formula; space group; case; method; result; experiment
Ge5 Ru3 Sm2; Ibam, No. 72; -; r²SCAN+rVV10; energy of formation -0.71 eV per atom; -
olivine FePO4; Pnma, No. 62; -; r²SCAN+U; volume 11.5 Å³ per atom; volume 11.32 Å³/atom (diffraction)
SrMnP2O7; P21/c; -; r²SCAN+U; "shear modulus 37 GPa; Young's modulus 94 GPa"; -
FeSO4·4H2O; P21/c, No. 14; -; r²SCAN+U+rVV10; volume 8.6 Å³ per atom; volume 9.04 Å³/atom (diffraction)
RbTe4; Pbcm; -; diffusion Monte Carlo on cohesion (with LDA's fixed nodes); cohesive energy by diffusion Monte Carlo 2.403 eV per atom; -
L12 TiPt3; Pm-3m, No. 221; -; r²SCAN; energy of formation -0.92 eV per atom; -
Ga1 Gd1 Ni2; Pmma, No. 51; -; r²SCAN; bulk modulus 104 GPa; -
Li2Co5GeB2; P4/mbm; double counting: fixed, bands: r2scan, kelvin: 600; r²SCAN+DMFT at 600 K with a fixed double counting, paramagnetic; "paramagnet's gap by DMFT 0.0 eV; mass enhancement by DMFT 1.49; lasting local moment by DMFT 0.21 μB; instantaneous local moment by DMFT 1.369 μB"; -
Ba2 Mn1 Te3; Pnma, No. 62; -; r²SCAN; "largest atomic moment 4.32 μB; magnetisation 0.00 T; lead of parallel spins over the best other order -31 meV per magnetic atom"; -
Pt1 Ti6 Zn1; Pm-3, No. 200; temperature: 300; Boltzmann equation in PBEsol; "mean width of the phonons, as a share of their frequency, at 300 K by the Boltzmann equation in PBEsol 0.53 %; share of the lattice thermal conductivity that is tunnelling between modes at 300 K by the Boltzmann equation in PBEsol 2.26 %"; -
Be1 Cu1 Ga1 Se3; Cm, No. 8; (5 1 -2) surface; r²SCAN; surface energy 0.46 J/m²; -
Heusler Co2TiSi; -; (3 3 1) surface; r²SCAN; surface energy 2.66 J/m²; -
N2 Sc1 Ta1; P63/mmc, No. 194; (10-11) surface; r²SCAN; work function 3.45 eV; -
Cu2HgGeSe3S; Cm; -; r²SCAN+rVV10; "density 6.31 g/cm³; energy above competing phases 11 meV/atom; cohesive energy 3.34 eV/atom"; -
Ba(ClO3)2·H2O; C2/c; -; r²SCAN; energy of formation -0.92 eV per atom; formation enthalpy -1069 kJ/mol for Ba(ClO3)2(H2O) (298 K)
Nb1 P1; I41md, No. 109; -; r²SCAN; bulk modulus 195 GPa; bulk modulus 207 GPa (synchrotron XRD in a diamond anvil cell)